How well do first-principles methods describe SnClF (Pnma)?

Volume
- experiment: 22.59 Å³/atom (diffraction)
- calculated, r2SCAN+rVV10: 22.05 Å³/atom
- calculated, rev-vdW-DF2: 22.39 Å³/atom
- calculated, HSE06+D3: 21.98 Å³/atom
- calculated, optB86b-vdW: 22.09 Å³/atom
- calculated, r2SCAN: 23.36 Å³/atom